Crystal, Symmetry, Method, Result, lab value
η-AuSn4, Ccce, r2SCAN meta-GGA, volume 25.5 Å³ per atom, AuSn4 (Aea2): volume = 24.84 Å³/atom (diffraction)
V3AlN2, P63/mmc, MS0, density of states within about 0.4 eV of the Fermi level 0.809 states/eV per atom, -
Al2SSe2, I41md, SevenNet-0 (machine-learned potential), volume 27.9 Å³ per atom, -
PbHgSSe, P3m1, MACE-MPA-0 (machine-learned potential), volume 33.3 Å³ per atom, -